lanthanum palladium silicide (LaPdSi) [Fdd2] | BEEF-vdW | electronic density of states near the Fermi level (within about 0.4 eV): 0.666 states/eV per atom
LiBaAlF6 [P312] | GGA-PBEsol | V/N: 13.9 Å3/atom; vs expt.: LiBaAlF6 (P21/c): volume 12.84 Å³/atom (296 K, diffraction)
ordered PtS₁.₅Te₀.₂₅Se₀.₂₅ [Cm] | r2SCAN+D3(BJ) | V/N: 19.7 Å3/atom
MoSTe [P3m1], neutral Hᵢ center, 36-atom supercell, referenced to the pure elements | r2SCAN+rVV10 | formation enthalpy: 0.99 eV
ScSeS [P-1], (100) surface, 11.2 Å film | HSE12 | calculated electronic band gap: 1.88 eV
InB3P4 [P-4m2], Se substituting for P (next to 4 B), 6.25% Se | DFT-LDA | electronic density of states near the Fermi level (within about 0.4 eV): 0.156 states/eV per atom
intermetallic La₃Ag₂Ga₄ [C2/m] | GGA-PBEsol (remark: without LO-TO splitting) | maximum zone-center phonon frequency (no LO-TO splitting): 191 cm-1
ordered Zn₀.₇₅Cd₀.₂₅S₀.₂₅Se₀.₅Te₀.₂₅ [Pm] | PBEsol+D3(BJ) | directionally averaged hole effective mass (harmonic mean): 0.183 m₀
HgZn4S5 [I-4], neutral H interstitial, 30-atom cell, from the pure elements | r2SCAN meta-GGA | formation enthalpy: 1.89 eV
intermetallic CoPd₄Al₅ (101) [P4/mmm], film thickness 11.6 Å | SevenNet-0 (machine-learned potential) | γ_surf: 1.62 J/m²
ordered Ga₀.₂₅Al₀.₇₅P₀.₅As₀.₅ [Amm2], neutral V_As center, calculated in a cell of 32 atoms | DFT-LDA | calculated largest eigenvalue gap in the neighborhood of the Fermi level: 0.597 eV | calculated ε(lowest unoccupied) − ε(highest occupied): 0.000 eV
LiAlP₂S₆ [C2/c] | HSE06+D3 | calculated electronic band gap: 3.77 eV
ordered SrAuP₀.₅As₀.₅ (112̄0) [P6̄m2], film thickness 11.0 Å | sX-LDA (remark: doubtful: it includes the strain energy of another functional's geometry) | γ_surf: 0.87 J/m²
titanium selenide (TiSe), (112̄0) thin film, approximately 8 Å thick, with S on the outermost Se sites | HSE06 hybrid DFT | workfunction: 3.32 eV
ordered Sn₁.₅Ge₁.₅N₄ [Imm2] | r2SCAN meta-GGA | electron band mass: 0.14 m₀
intermetallic NbW₂ (101̄0) [P3̄m1], film thickness 7.8 Å | r2SCAN meta-GGA | electronic density of states near the Fermi level (within about 0.2 eV): 0.840 states/eV per atom